Simulation summary

When B7N4As3 (space group I-4m2) is calculated with GW (G0W0@r²SCAN), the calculated smallest direct gap is 0.972 eV. When RhIrMnHf (space group F4̄3m, No. 216) is calculated with HSE06, the calculated E_gap is 0.0 eV. When rhodium (Rh) (space group P6₃/mmc, No. 194) (+2% isotropic strain within the (0001) plane) is calculated with PET-OMat-S (machine-learned potential), the strain energy Es is 15.15 meV per atom and the average in-plane stress (tensile positive) is 8.278 GPa. When MoGaSb (space group I4mm) is calculated with r2SCAN, the cell volume per atom is 17 Å^3/atom. When half-Heusler lithium zinc nitride (uniaxially strained by +1% along [111]) is calculated with PBEsol+D3, the strain energy Es is 0.526 meV per atom and the uniaxial stress σ (positive in tension) is 1.916 GPa. We ran HSE06 on β-MoB (space group Cmcm) and found that its cell volume per atom is 10 Å^3/atom. When MoB (I41/amd) is measured, the volume is 10.23 Å³/atom (diffraction). When In₃ScCd₂O₈ (space group R3̄m, No. 166) is calculated with PBEsol, the polycrystalline longitudinal elastic wave velocity vl is 5.626 km/s, the shear sound speed (polycrystalline) is 2.671 km/s and the Debye temperature (elastic) is 374.5 K. When Al₃GaN₂P₂ (space group P3m1, No. 156) (+4.5% isotropic strain within the (0001) plane) is calculated with WC, the strain energy Es is 35.83 meV per atom and the average in-plane stress (tensile positive) is 7.635 GPa. When Zn₄ScCa (space group Pmmm, No. 47) (+2% isotropic strain within the (001) plane) is calculated with PBEsol, the electronic density of states near the Fermi level (within about 0.2 eV) is 0.609 states/eV per atom, the strain energy Es is 5.704 meV per atom and the average in-plane stress (tensile positive) is 2.442 GPa. When NaAlS2 (space group I-4m2) is calculated with PBEsol, the formation energy per atom is -1.2 eV per atom. When Al₂Ca₃As₄ (space group C2/c, No. 15) (+2.4% isotropic strain within the (010) plane) is calculated with HSE06, the calculated smallest direct gap is 1.848 eV, the strain energy Es is 8.681 meV per atom and the average in-plane stress (tensile positive) is 2.182 GPa. We ran PBEsol on SnCdS₂ (space group C2/m, No. 12) (-1.2% isotropic strain within the (001) plane) and found that its strain energy Es is 2.297 meV per atom and its average in-plane stress (tensile positive) is -1.427 GPa. We ran DD-RSH-CAM on SiF3 (space group Fm-3m) and found that its calculated smallest direct gap is 8.752 eV. When CaSrSb (space group I4/mmm) is calculated with LDA, the formation energy per atom is -0.9 eV per atom. When CoZr₅ (space group P4/mmm, No. 123) is calculated with HSE06, the cell volume per atom is 21 Å^3/atom. When PtSnS₄ (space group P3̄m1, No. 164) (under 1 GPa pressure) is calculated with PBE0, the calculated smallest direct gap is 2.836 eV. We ran AM05 on Be₄Na₄AsP₃ (space group I4mm, No. 107) and found that its orientationally averaged effective hole mass (harmonic average) is 0.342 m0. We ran HISS on Zn₂PdMg (space group P4/mmm, No. 123) and found that its calculated E_gap is 0.0 eV. We ran B1WC on Cd3S2Se (space group Pmn21) and found that its calculated smallest direct gap is 1.644 eV. When AlPtZr (space group P6̄2m, No. 189) is calculated with vdW-DF3-opt1, the cell volume per atom is 18 Å^3/atom. We ran r²SCAN+SOC on Ir₆CoFe₂ (space group P3̄1m, No. 162) and found that its magnetic moment per atom is 0.9 μB per atom. We ran r2SCAN on Tl₂SnSe₂O₈ (space group R3̄m, No. 166) and found that its formation energy per atom is -0.9 eV per atom. We ran MACE-MPA-0 (machine-learned potential) on Ni₂ZrLaGe₂ (space group P3̄m1, No. 164) and found that its minimum optical phonon frequency ω_min at the Γ point (imaginary modes negative) is 79.37 cm⁻¹. We ran SevenNet-l3i5 (machine-learned potential) on CuPd₃Fe₂ (space group P4/mmm, No. 123) and found that its formation energy per atom is -0.1 eV per atom. When Ga₂Ag₂STe₃ (space group C2, No. 5) (under 1.5 GPa pressure) is calculated with PBEsol, the calculated E_gap is 0.5 eV. When Ca₂SrAs₂ (space group P3̄m1, No. 164) is calculated with r²SCAN+SOC, the orientationally averaged effective hole mass (harmonic average) is 0.613 m0. When W₃TiSi₈ (space group Pmmm, No. 47) is calculated with r2SCAN, the cell volume per atom is 14 Å^3/atom. We ran PBEsol on CuCd (space group P6̄m2, No. 187) (remark: without LO-TO splitting) and found that its highest Γ-point phonon frequency is 206 cm⁻¹. We ran r2SCAN on AlNiCo₂ (space group P4/mmm, No. 123) (uniaxially strained by -3% along [110]) and found that its unit-cell parameter a is 3.379 Å, its cell parameter along the c axis is 3.876 Å, its ρ_calc is 7.640 g/cc, its mean NN distance is 2.352 Å, its shortest center-to-vertex distance in the Al coordination polyhedron is 2.352 Å and its longest Al bond length in the first coordination shell is 2.571 Å. We ran r2SCAN on Ga₂BP₃ (space group Cmc2₁, No. 36) (uniaxially strained by -0.75% along [010]) and found that its longest P bond length in the first coordination shell is 2.053 Å and its ⟨ε⊥⟩ is 0.130 %. We ran HSE06 on LiRb₂SbCl₆ (space group Fm3̄m, No. 225) and found that its calculated smallest direct gap is 4.183 eV. We ran r2SCAN on Y₆C₃Se₂S (space group C2/m, No. 12) (under 3 GPa pressure) and found that its minimum optical phonon frequency ω_min at the Γ point (imaginary modes negative) is 129.1 cm⁻¹.